r2SCAN meta-GGA gives ZnPt₄SrSb [P1̄, no. 2] a unit cell dimension a of 5.453 Å, a cell parameter along the b axis of 5.453 Å and a unit-cell parameter c of 10.59 Å. r2SCAN meta-GGA gives CdPb₅S₃Se₃ [Pmm2, no. 25] a unit cell dimension a of 4.219 Å, a cell parameter along the b axis of 6.036 Å and a unit-cell parameter c of 12.71 Å. DFT (PBEsol) gives NiO₂F [C222₁, no. 20] a unit cell dimension a of 5.231 Å, a cell parameter along the b axis of 6.115 Å, a unit-cell parameter c of 4.681 Å, a theoretical density of 4.865 g/cc, a mean nearest-neighbour (NN) spacing of 1.596 Å and a shortest interatomic distance d_min of 1.320 Å. r2SCAN meta-GGA predicts that Sb substituting for Pt in B20 PtAl [P213] (1 in 16) has a unit cell dimension a of 4.927 Å, a mean distance between the dopant and its 7 nearest neighbours of 2.828 Å and a change in average atomic volume of 3.024 %. DFT (PBEsol) predicts that Cr substituting for Mn in Yb2MnSe4 [I41/amd] (1 in 4) has a unit cell dimension a of 7.947 Å, a unit-cell parameter c of 11.27 Å, a mean distance between the dopant and its 4 nearest neighbours of 2.346 Å and a change in average atomic volume of -0.222 %. r2SCAN meta-GGA predicts that a Ti-on-Sc substitution in Co₃FeSc₂ [R3̄m, no. 166] (1 out of 8) (remark: doubtful) has a unit cell dimension a of 4.948 Å, a unit-cell parameter c of 11.66 Å, a mean distance between the dopant and its 16 nearest neighbours of 2.875 Å and a change in average atomic volume of -1.121 %. r²SCAN+D3(BJ) predicts that a Nb-on-Ti substitution in MoTiS₄ [P6̄m2, no. 187] (with 11.1% niobium) has a unit cell dimension a of 3.244 Å, a unit-cell parameter c of 12.15 Å, a mean distance between the dopant and its 6 nearest neighbours of 2.432 Å and a change in average atomic volume of 0.115 %. r2SCAN meta-GGA predicts that BiZnFr [P6̄m2, no. 187] has a unit cell dimension a of 4.724 Å, a unit-cell parameter c of 6.277 Å, a theoretical density of 6.808 g/cc, a mean nearest-neighbour (NN) spacing of 3.204 Å and a shortest interatomic distance d_min of 2.727 Å. r2SCAN meta-GGA predicts that a C-on-N substitution (site 5 of 5) in ordered Sc₀.₆₂₅Al₀.₃₇₅N [Pmmm, no. 47] (with 12.5% carbon) has a unit cell dimension a of 3.035 Å, a cell parameter along the b axis of 4.428 Å, a unit-cell parameter c of 12.39 Å, a mean distance between the dopant and its 6 nearest neighbours of 2.271 Å and a change in average atomic volume of 1.520 %. r2SCAN meta-GGA predicts that PtRhScY [P4mm, no. 99] has a unit cell dimension a of 3.345 Å, a unit-cell parameter c of 6.727 Å, a theoretical density of 9.531 g/cc, a mean nearest-neighbour (NN) spacing of 2.859 Å and a shortest interatomic distance d_min of 2.813 Å. DFT (PBEsol) gives a Zr-on-Ti substitution in AlPtRuTi [P4mm, no. 99] (1 out of 8) a unit cell dimension a of 3.146 Å, a unit-cell parameter c of 5.837 Å, a mean distance between the dopant and its 14 nearest neighbours of 2.884 Å and a change in average atomic volume of 1.373 %. r2SCAN meta-GGA predicts that Y₂SrS₃ [P3̄m1, no. 164] has a unit cell dimension a of 4.004 Å and a unit-cell parameter c of 9.895 Å. r2SCAN meta-GGA gives Co₅Fe₃ [R3̄m, no. 166] a unit cell dimension a of 3.997 Å and a unit-cell parameter c of 19.58 Å. r2SCAN meta-GGA predicts that RhSn4 [Ccce] has a unit cell dimension a of 6.321 Å, a cell parameter along the b axis of 11.75 Å, a unit-cell parameter c of 6.273 Å, a theoretical density of 8.234 g/cc, a mean nearest-neighbour (NN) spacing of 2.752 Å and a shortest interatomic distance d_min of 2.752 Å. r2SCAN meta-GGA predicts that Ca2PtAu [P21/m] has a unit cell dimension a of 5.797 Å, a cell parameter along the b axis of 4.432 Å, a unit-cell parameter c of 7.936 Å, a theoretical density of 8.207 g/cc, a mean nearest-neighbour (NN) spacing of 2.917 Å and a β angle of the conventional unit cell of 110.4 °. r2SCAN meta-GGA gives Cu₂MgSiS₂Se₂ [C2, no. 5] a unit cell dimension a of 11.83 Å, a cell parameter along the b axis of 5.531 Å and a unit-cell parameter c of 5.544 Å. r2SCAN meta-GGA predicts that a Ga-on-Si substitution in Co₃Mn₂Si [Cmmm, no. 65] (1 out of 6) has a unit cell dimension a of 3.982 Å, a cell parameter along the b axis of 12.01 Å, a unit-cell parameter c of 5.632 Å, a mean distance between the dopant and its 8 nearest neighbours of 2.451 Å and a change in average atomic volume of 0.589 %. r2SCAN meta-GGA gives a Cl-on-I substitution in Rb₃OI [Pm3̄m, no. 221] (1 out of 7) a unit cell dimension a of 5.555 Å, a mean distance between the dopant and its 12 nearest neighbours of 3.859 Å and a change in average atomic volume of -1.117 %. r2SCAN meta-GGA predicts that Na₂K₃RbAs₂ [P3m1, no. 156] has a unit cell dimension a of 5.348 Å and a unit-cell parameter c of 10.73 Å. r2SCAN meta-GGA gives a Lu-on-Sn substitution in Sn₃Ti₅ [P6₃/mcm, no. 193] (1 out of 12) a unit cell dimension a of 8.067 Å, a unit-cell parameter c of 5.414 Å, a mean distance between the dopant and its 11 nearest neighbours of 2.947 Å and a change in average atomic volume of 0.699 %. DFT (PBEsol) predicts that a Sb-on-Te substitution (site 4 of 4) in Ge₇S₂SeTe₄ [Cm, no. 8] (1 out of 12) (remark: doubtful: the cells may differ in a second way, such as a distortion that only some of them made, so their differences needn't come from the stated change) has a unit cell dimension a of 6.917 Å, a cell parameter along the b axis of 4.012 Å, a unit-cell parameter c of 23.63 Å and a change in average atomic volume of -1.294 %. r2SCAN meta-GGA predicts that ordered Sn₀.₃Ge₀.₇ [Imm2, no. 44] has a unit cell dimension a of 4.196 Å, a cell parameter along the b axis of 4.211 Å and a unit-cell parameter c of 29.88 Å. r2SCAN meta-GGA predicts that 4M-YSeF has a unit cell dimension a of 9.983 Å, a cell parameter along the b axis of 4.086 Å, a unit-cell parameter c of 13.03 Å and a β angle of the conventional unit cell of 104.7 °. Measurements on YSeF (P21/m) find a = 9.962 Å (X-ray diffraction, on the paper's own axes). r²SCAN+D3(BJ) gives ZrTe3 [P21/m] a unit cell dimension a of 5.892 Å, a cell parameter along the b axis of 3.944 Å, a unit-cell parameter c of 10.22 Å, a theoretical density of 6.691 g/cc, a mean nearest-neighbour (NN) spacing of 2.887 Å and a mean Zr–neighbor distance (8 nearest neighbors) of 3.010 Å. Experimentally, it has a = 5.89, b = 3.93, c = 10.09 Å (monoclinic ZrTe3 chain structure, on the paper's own axes) and a density of 6970 kg/m³. r²SCAN+D3(BJ) gives a Cl-on-Se substitution in Sn₄NbS₈Se₂ [P3̄m1, no. 164] (1 out of 6) a unit cell dimension a of 3.648 Å, a unit-cell parameter c of 29.87 Å, a mean distance between the dopant and its 3 nearest neighbours of 2.740 Å and a change in average atomic volume of 0.200 %. r2SCAN meta-GGA gives a P-on-As substitution in AlCa₂GeAs [P1̄, no. 2] (1 out of 6) a unit cell dimension a of 4.257 Å, a cell parameter along the b axis of 6.613 Å, a unit-cell parameter c of 8.701 Å, a d_avg (doped site to nearest atom) of 2.429 Å and a change in average atomic volume of -0.551 %. r2SCAN meta-GGA predicts that InGa3AsSb3 [Pmm2] has a unit cell dimension a of 4.325 Å, a cell parameter along the b axis of 4.327 Å, a unit-cell parameter c of 12.30 Å, a theoretical density of 5.514 g/cc, a mean nearest-neighbour (NN) spacing of 2.625 Å and a mean Sb–neighbor distance (4 nearest neighbors) of 2.695 Å. r²SCAN+D3(BJ) gives Hf2S3Se [P3m1] a unit cell dimension a of 3.651 Å and a unit-cell parameter c of 11.90 Å. r2SCAN meta-GGA predicts that CsRbHgTe [F-43m] has a unit cell dimension a of 8.824 Å. r2SCAN meta-GGA predicts that a Ni-on-Pd substitution in Cu₆PdPt [P4/mmm, no. 123] (1 out of 4) has a unit cell dimension a of 3.665 Å, a unit-cell parameter c of 7.323 Å, a mean distance between the dopant and its 12 nearest neighbours of 2.541 Å and a change in average atomic volume of -1.172 %. r2SCAN meta-GGA predicts that a 2D sheet of InSe has a unit cell dimension a of 4.036 Å, a mean nearest-neighbour (NN) spacing of 2.651 Å, a height difference Δz between the highest and lowest atoms of 5.327 Å and a mean Se–neighbor distance (3 nearest neighbors) of 2.652 Å. r2SCAN meta-GGA gives a Re-on-Mg substitution in Mg₂SiO₄ [Fd3̄m, no. 227] (1 out of 8) a unit cell dimension a of 8.126 Å, a mean distance between the dopant and its 6 nearest neighbours of 2.142 Å and a change in average atomic volume of 2.364 %.